Calculated properties

[r2SCAN] V₂CaO₆ (C2/m), +0.5% [001] uniaxial strain (remark: doubtful: two programs disagree under PBEsol): lattice constant a = 10.10 Å [experimental value: V2CaO6 (C2/m): a = 10.063, b = 3.674, c = 7.04 Å (powder, synchrotron X-ray diffraction, on the paper's own axes)]
[r2SCAN] In₄AsSb₃ (Amm2): lattice constant a = 4.560 Å, lattice constant b = 9.125 Å, lattice constant c = 12.89 Å, density = 5.571 g/cm³, mean distance to the nearest neighbour = 2.748 Å
[HSE06] BiNa₂Rb (Fm-3m): lattice constant a = 8.024 Å, density = 4.377 g/cm³, mean distance to the nearest neighbour = 3.475 Å
[r2SCAN] ZnMgSe₂ (R3m), under 1.5 GPa: lattice constant a = 4.064 Å, lattice constant c = 19.99 Å, density = 4.314 g/cm³, mean distance to the nearest neighbour = 2.464 Å, shortest distance from Se to its first shell of neighbours = 2.436 Å, longest distance from Se to its first shell of neighbours = 2.552 Å
[r2SCAN] Co₄CuFeSc₂C₂ (I4/mmm), under 4 GPa: lattice constant a = 5.306 Å, lattice constant c = 7.700 Å, density = 7.185 g/cm³, mean distance to the nearest neighbour = 2.041 Å, shortest distance from Sc to its first shell of neighbours = 2.653 Å, longest distance from Sc to its first shell of neighbours = 2.688 Å
[r2SCAN] Pt₃Hf₅ (P-4m2), +3% [001] uniaxial strain: lattice constant a = 5.266 Å, lattice constant c = 5.436 Å, density = 16.28 g/cm³, mean distance to the nearest neighbour = 2.713 Å, shortest distance from Hf to its first shell of neighbours = 2.623 Å, longest distance from Hf to its first shell of neighbours = 3.430 Å
[r2SCAN] Pb3SnSe4 (R-3m), -3% biaxial strain in the (0001) plane: lattice constant a = 4.210 Å, lattice constant c = 43.85 Å, density = 7.817 g/cm³, mean distance to the nearest neighbour = 3.030 Å, shortest distance from Sn to its first shell of neighbours = 2.990 Å, longest distance from Sn to its first shell of neighbours = 2.990 Å
[r2SCAN] V₂MgO₆ (C2/m): lattice constant a = 9.749 Å, lattice constant b = 3.446 Å, lattice constant c = 7.014 Å, density = 3.163 g/cm³, mean distance to the nearest neighbour = 1.732 Å, β of the conventional cell = 98.11 ° [experimental value: a = 9.279, b = 3.502, c = 6.731 Å (powder, X-ray diffraction, on the paper's own axes)]
[r2SCAN] SnGeO₄ (I4₁md): lattice constant a = 6.506 Å, lattice constant c = 6.074 Å, density = 6.596 g/cm³, mean distance to the nearest neighbour = 1.906 Å
[r2SCAN] TaSb₂ (P-1): lattice constant a = 3.691 Å, lattice constant b = 5.461 Å, lattice constant c = 7.490 Å, density = 10.32 g/cm³, mean distance to the nearest neighbour = 2.859 Å, mean distance from Sb to its 5 nearest neighbours = 2.916 Å
[PBEsol] L21 GaNi₂Ta: lattice constant a = 5.905 Å, density = 11.87 g/cm³, mean distance to the nearest neighbour = 2.557 Å [experimental value: a = 5.933 Å (diffraction)]
[r²SCAN+D3(BJ)] α-HgS, (11-20) biaxial strain, ε = +0.8%: lattice constant a = 4.198 Å, lattice constant c = 9.626 Å, density = 7.941 g/cm³, mean distance to the nearest neighbour = 2.378 Å, shortest distance from S to its first shell of neighbours = 2.378 Å, longest distance from S to its first shell of neighbours = 2.379 Å [experimental value: unstrained HgS (cinnabar, P3121): a = 4.15, c = 9.5 Å, density 8.19 g/cm³]
[r2SCAN] Sn₃Ge₅ (Cm), (001) biaxial strain, ε = +2%: lattice constant a = 16.12 Å, lattice constant b = 4.327 Å, lattice constant c = 7.318 Å, density = 5.329 g/cm³, mean distance to the nearest neighbour = 2.556 Å, shortest distance from Ge to its first shell of neighbours = 2.500 Å
[r²SCAN+D3(BJ)] Mo₃WSe₈ (P-6m2), -0.75% [11-20] uniaxial strain: lattice constant a = 3.298 Å, lattice constant c = 26.09 Å, density = 7.490 g/cm³, mean distance to the nearest neighbour = 2.522 Å, shortest distance from Mo to its first shell of neighbours = 2.520 Å, longest distance from Mo to its first shell of neighbours = 2.527 Å
[PBEsol] SnMgCu₂S₄ (I-4): lattice constant a = 5.423 Å, lattice constant c = 11.00 Å, density = 4.090 g/cm³, mean distance to the nearest neighbour = 2.319 Å
[r2SCAN] ZnMg₃Se₄ (R-3m), under 5 GPa: lattice constant a = 3.761 Å, lattice constant c = 36.83 Å, density = 5.016 g/cm³, mean distance to the nearest neighbour = 2.651 Å, shortest distance from Se to its first shell of neighbours = 2.626 Å, longest distance from Se to its first shell of neighbours = 2.678 Å
[HSE06] Cd₄MgSe₂Te₃ (R3m), under 6 GPa: lattice constant a = 4.345 Å, lattice constant c = 53.22 Å, density = 5.810 g/cm³, mean distance to the nearest neighbour = 2.638 Å, shortest distance from Se to its first shell of neighbours = 2.571 Å, longest distance from Se to its first shell of neighbours = 2.613 Å
[r²SCAN+D3(BJ)] Ta₂Se (P4/nmm), (001) biaxial strain, ε = +1%: lattice constant a = 3.397 Å, lattice constant c = 9.834 Å, density = 12.90 g/cm³, mean distance to the nearest neighbour = 2.722 Å, shortest distance from Se to its first shell of neighbours = 2.679 Å, longest distance from Se to its first shell of neighbours = 2.807 Å [experimental value: unstrained Ta2Se (P4/nmm): a = 3.375, c = 9.832 Å (diffraction)]
[r2SCAN] K2AgSb (Cmcm), -0.75% uniaxial strain along [100]: lattice constant a = 10.41 Å, lattice constant b = 8.346 Å, lattice constant c = 6.273 Å, density = 3.752 g/cm³, mean distance to the nearest neighbour = 3.129 Å, shortest distance from Sb to its first shell of neighbours = 2.703 Å
[r²SCAN+D3(BJ)] NbS₂ (R-3m): lattice constant a = 3.370 Å, lattice constant c = 18.13 Å, density = 4.386 g/cm³, mean distance to the nearest neighbour = 2.473 Å, mean distance from Nb to its 6 nearest neighbours = 2.473 Å [experimental value: NbS2 (rhombohedral, R3m): density 4.4 g/cm³ (298 K)]
[r2SCAN] TaBa₂RbO₅ (Immm): lattice constant a = 4.060 Å, lattice constant b = 6.530 Å, lattice constant c = 12.08 Å, density = 6.442 g/cm³, mean distance to the nearest neighbour = 2.276 Å
[r2SCAN] TiN, (111) biaxial strain, ε = +2.4%: lattice constant a = 4.280 Å, density = 5.249 g/cm³, mean distance to the nearest neighbour = 2.140 Å, shortest distance from Ti to its first shell of neighbours = 2.140 Å, longest distance from Ti to its first shell of neighbours = 2.140 Å, strain normal to the (111) plane = -1.516 % [experimental value: unstrained TiN (cubic, Fm-3m): a = 4.24 Å (298 K), density 5.4 g/cm³ (293 K)]
[HSE06] SnZnKRb (P2₁/m), (001) biaxial strain, ε = +1.2%: lattice constant a = 6.880 Å, lattice constant b = 6.575 Å, lattice constant c = 7.149 Å, density = 3.315 g/cm³, mean distance to the nearest neighbour = 3.194 Å, shortest distance from Rb to its first shell of neighbours = 3.810 Å
[r2SCAN] Mg₃Rb₂SiAs₄ (C222): lattice constant a = 6.092 Å, lattice constant b = 14.64 Å, lattice constant c = 6.088 Å, density = 3.495 g/cm³, mean distance to the nearest neighbour = 2.743 Å, mean distance from Rb to its 20 nearest neighbours = 4.064 Å